Calculated properties

Compound & Space group & Case & Functional & ΔH_f [eV per atom] & experiment \\
\hline
CsNaHfF6 (cesium sodium hafnium fluoride) & F-43m, no. 216 & - & r2SCAN & -3.7 & - \\
SrPbSn & C2/m & - & r2SCAN & -0.5 & - \\
Ga2Te3 & Imm2 & - & r²SCAN+rVV10 & -0.4 & Ga2Te3 (F-43m): formation enthalpy = -193 kJ/mol (298 K, calorimetry) \\
MgLi3TeCl3 & R3m, no. 160 & - & r²SCAN+rVV10 & -1.7 & - \\
ZnSr2O2I2 & C2/m, no. 12 & - & r²SCAN+rVV10 & -2.2 & - \\
Sn2SCl2 & Pnma, no. 62 & - & r2SCAN & -0.9 & - \\
SBr4 & Pmmn, no. 59 & - & r²SCAN+rVV10 & 0.0 & - \\
Bi2Mg2Te5 (bismuth magnesium telluride) & P-3m1, no. 164 & - & rev-vdW-DF2 & -0.5 & - \\
CaAl2O4 & C2 & - & r2SCAN & -3.3 & CaAl2O4 (monoclinic, P21/c): formation enthalpy = -2323 kJ/mol \\
DyS (dysprosium sulfide) & Fm-3m, no. 225 & - & r2SCAN & -2.3 & - \\
Li-Ba-Zn compound Li7Ba2Zn & I4/mmm, no. 139 & - & r2SCAN & 0.0 & - \\
Ni4Ge3P9 & P1 & no spin & r2SCAN & -0.3 & - \\
Li2CaSnS4 (lithium calcium tin sulfide) & I-42m, no. 121 & - & r2SCAN & -1.4 & - \\
ZnBN & R-3m, no. 166 & - & r²SCAN+rVV10 & -0.9 & - \\
CaTaN2 (calcium tantalum nitride) & R-3m, no. 166 & - & r2SCAN & -1.4 & formation enthalpy = -643.7 kJ/mol (powder, high-temperature oxide melt drop solution calorimetry) \\
MgHg2ZnS4 (magnesium mercury zinc sulfide) & P-4m2, no. 115 & - & r2SCAN & -0.7 & - \\
BaHfN2 & P4/nmm & - & r2SCAN & -1.6 & - \\
Lu-Ir compound Lu3Ir & Pnma, no. 62 & - & r²SCAN+rVV10 & -0.6 & - \\
Ga2BaPH2 & C2/m, no. 12 & - & r2SCAN & -0.5 & - \\
ecandrewsite (TiZnO3) & - & - & r²SCANh & -2.7 & formation enthalpy = -309.1 kcal/mol (298 K) \\
Sc3HfSe5 & Cm & - & r²SCAN+rVV10 & -1.8 & - \\
Li2SiS3 & Imm2, no. 44 & - & r2SCAN & -1.2 & - \\
NiF3 (nickel fluoride) & C2/c, no. 15 & - & r²SCAN+U & -1.8 & - \\
MoP3 (molybdenum phosphide) & Pnma, no. 62 & - & r2SCAN & -0.3 & - \\